| Formula | Symmetry | Case | Functional | Remark | Result | observed |
|---|---|---|---|---|---|---|
| tetragonal VWSi4 | No. 123 | - | PET-OMAD-S (machine-learned potential) | - | elastic modulus C44 171.0 GPa; isotropic Poisson ratio (VRH) 0.189; longitudinal sound speed in the polycrystalline material 7.325 km s⁻¹; speed of sound (shear waves, polycrystal) 4.537 km s⁻¹; Θ_D (elastic) 634.3 K | - |
| hexagonal TiAgPt2 | No. 187 | - | PET-OMat-S (machine-learned potential) | - | elastic modulus C44 37.51 GPa; isotropic Poisson ratio (VRH) 0.366; longitudinal sound speed in the polycrystalline material 3.719 km s⁻¹; speed of sound (shear waves, polycrystal) 1.709 km s⁻¹; Θ_D (elastic) 226.5 K | - |
| hexagonal SrAuSb | No. 194 | - | PBEsol | - | elastic modulus C44 24.01 GPa; isotropic Poisson ratio (VRH) 0.263; longitudinal sound speed in the polycrystalline material 3.422 km s⁻¹; speed of sound (shear waves, polycrystal) 1.940 km s⁻¹; Θ_D (elastic) 213.2 K | - |
| O3-NaCoO2 | - | - | PET-OMAD-S (machine-learned potential) | - | elastic modulus C44 73.76 GPa; isotropic Poisson ratio (VRH) 0.265; longitudinal sound speed in the polycrystalline material 7.216 km s⁻¹; speed of sound (shear waves, polycrystal) 4.082 km s⁻¹; Θ_D (elastic) 642.7 K | - |
| rock-salt CaS | Fm-3m | at 3 GPa | PBEsol | - | elastic modulus C44 33.82 GPa; isotropic Poisson ratio (VRH) 0.242; longitudinal sound speed in the polycrystalline material 6.951 km s⁻¹; speed of sound (shear waves, polycrystal) 4.055 km s⁻¹; Θ_D (elastic) 482.1 K | - |
| B2 LaCd | - | under 2 GPa | PBEsol | - | elastic modulus C44 40.13 GPa; isotropic Poisson ratio (VRH) 0.356 | - |
| antiperovskite Ca3NBi | - | - | PBEsol | - | elastic modulus C44 51.31 GPa; isotropic Poisson ratio (VRH) 0.165; longitudinal sound speed in the polycrystalline material 5.034 km s⁻¹; speed of sound (shear waves, polycrystal) 3.188 km s⁻¹; Θ_D (elastic) 368.1 K | - |
| hexagonal HgGaO2 | No. 194 | - | PET-MAD-S 1.6 (machine-learned potential) | - | elastic modulus C44 7.85 GPa; isotropic Poisson ratio (VRH) 0.369 | - |
| defect chalcopyrite ZnGa2S4 | - | - | PET-OMAD-S (machine-learned potential) | - | elastic modulus C44 42.79 GPa; isotropic Poisson ratio (VRH) 0.230; longitudinal sound speed in the polycrystalline material 4.751 km s⁻¹; speed of sound (shear waves, polycrystal) 2.814 km s⁻¹; Θ_D (elastic) 339.6 K | - |
| tetragonal TaSiC2 | No. 115 | - | PET-OMAD-S (machine-learned potential) | - | elastic modulus C44 64.51 GPa; isotropic Poisson ratio (VRH) 0.345; longitudinal sound speed in the polycrystalline material 6.123 km s⁻¹; speed of sound (shear waves, polycrystal) 2.978 km s⁻¹; Θ_D (elastic) 433.0 K | - |
| trigonal HfSiC2 | No. 156 | - | PET-OMAD-S (machine-learned potential) | - | elastic modulus C44 34.80 GPa; isotropic Poisson ratio (VRH) 0.354; longitudinal sound speed in the polycrystalline material 5.698 km s⁻¹; speed of sound (shear waves, polycrystal) 2.708 km s⁻¹; Θ_D (elastic) 385.3 K | - |
| chalcopyrite CdGeAs2 | - | - | PBEsol | - | elastic modulus C44 38.37 GPa; isotropic Poisson ratio (VRH) 0.296; longitudinal sound speed in the polycrystalline material 4.227 km s⁻¹; speed of sound (shear waves, polycrystal) 2.276 km s⁻¹; Θ_D (elastic) 258.4 K | C44 43.2 GPa (single crystal), Poisson's ratio 0.32, longitudinal speed of sound 3.78 km/s, Debye temperature 253 K (single crystal) |
| L12 TiZn3 | - | - | PBEsol | - | elastic modulus C44 86.09 GPa; isotropic Poisson ratio (VRH) 0.311; longitudinal sound speed in the polycrystalline material 5.067 km s⁻¹; speed of sound (shear waves, polycrystal) 2.655 km s⁻¹; Θ_D (elastic) 364.0 K | - |
| hexagonal NiSe | - | - | PET-OMat-S (machine-learned potential) | - | elastic modulus C44 23.45 GPa; isotropic Poisson ratio (VRH) 0.385; longitudinal sound speed in the polycrystalline material 4.445 km s⁻¹; speed of sound (shear waves, polycrystal) 1.920 km s⁻¹; Θ_D (elastic) 259.6 K | - |
| trigonal HfWC | No. 156 | - | PET-MAD-S 1.6 (machine-learned potential) | - | elastic modulus C44 85.34 GPa; isotropic Poisson ratio (VRH) 0.295; longitudinal sound speed in the polycrystalline material 5.048 km s⁻¹; speed of sound (shear waves, polycrystal) 2.722 km s⁻¹; Θ_D (elastic) 376.8 K | - |
| trigonal CoCuAl3 | No. 156 | - | EAM (force field) | - | elastic modulus C44 21.25 GPa; isotropic Poisson ratio (VRH) 0.416; longitudinal sound speed in the polycrystalline material 5.079 km s⁻¹; speed of sound (shear waves, polycrystal) 1.923 km s⁻¹; Θ_D (elastic) 259.1 K | - |
| tetragonal HfZrCSi | No. 123 | - | PET-OMat-S (machine-learned potential) | - | elastic modulus C44 42.41 GPa; isotropic Poisson ratio (VRH) 0.304; longitudinal sound speed in the polycrystalline material 5.491 km s⁻¹; speed of sound (shear waves, polycrystal) 2.914 km s⁻¹; Θ_D (elastic) 383.7 K | - |
| tetragonal NbZrN2 | No. 129 | - | SevenNet-0 (machine-learned potential) | - | elastic modulus C44 43.76 GPa; isotropic Poisson ratio (VRH) 0.376; longitudinal sound speed in the polycrystalline material 7.042 km s⁻¹; speed of sound (shear waves, polycrystal) 3.138 km s⁻¹; Θ_D (elastic) 460.9 K | - |
| trigonal TiNbC | No. 156 | - | PET-MAD-S 1.6 (machine-learned potential) | doubtful: the cell is unstable against strain in DFT | elastic modulus C44 20.39 GPa; isotropic Poisson ratio (VRH) 0.380; longitudinal sound speed in the polycrystalline material 5.993 km s⁻¹; speed of sound (shear waves, polycrystal) 2.635 km s⁻¹; Θ_D (elastic) 370.9 K | - |
| Pd2ZrSi2 | I4/mmm | - | PET-OMAD-S (machine-learned potential) | - | elastic modulus C44 71.52 GPa; isotropic Poisson ratio (VRH) 0.341; longitudinal sound speed in the polycrystalline material 5.651 km s⁻¹; speed of sound (shear waves, polycrystal) 2.777 km s⁻¹; Θ_D (elastic) 372.5 K | - |
| hexagonal W2TaC3 | No. 187 | - | SevenNet-0 (machine-learned potential) | - | elastic modulus C44 112.5 GPa; isotropic Poisson ratio (VRH) 0.338; longitudinal sound speed in the polycrystalline material 5.795 km s⁻¹; speed of sound (shear waves, polycrystal) 2.865 km s⁻¹; Θ_D (elastic) 430.8 K | - |
| Al | Fm-3m | at 2.5 GPa | PBE | - | elastic modulus C44 42.02 GPa; isotropic Poisson ratio (VRH) 0.317; longitudinal sound speed in the polycrystalline material 7.065 km s⁻¹; speed of sound (shear waves, polycrystal) 3.657 km s⁻¹; Θ_D (elastic) 483.8 K | Al (Fm-3m) at ambient pressure: Poisson's ratio 0.35 (polycrystal, 295 K), longitudinal speed of sound 6300 m/s, or 6.3 km/s (293 K), transverse speed of sound 3.04 km/s (polycrystal, 295 K); Al (cubic, Fm-3m) at ambient pressure: C44 28.4 GPa (single crystal); Al (fcc, Fm-3m) at ambient pressure: Debye temperature 428 K |
| cubic NbWMoNi | No. 216 | - | r2SCAN | - | elastic modulus C44 97.21 GPa; ħω_p (directional average) 4.846 eV; orientationally averaged ρλ figure of merit 7.848 10⁻¹⁶ Ω m²; isotropic Poisson ratio (VRH) 0.389 | - |
| TiTaW2 | P4mm | - | MACE-MPA-0 (machine-learned potential) | - | elastic modulus C44 59.65 GPa; isotropic Poisson ratio (VRH) 0.326; longitudinal sound speed in the polycrystalline material 4.395 km s⁻¹; speed of sound (shear waves, polycrystal) 2.235 km s⁻¹; Θ_D (elastic) 291.4 K | - |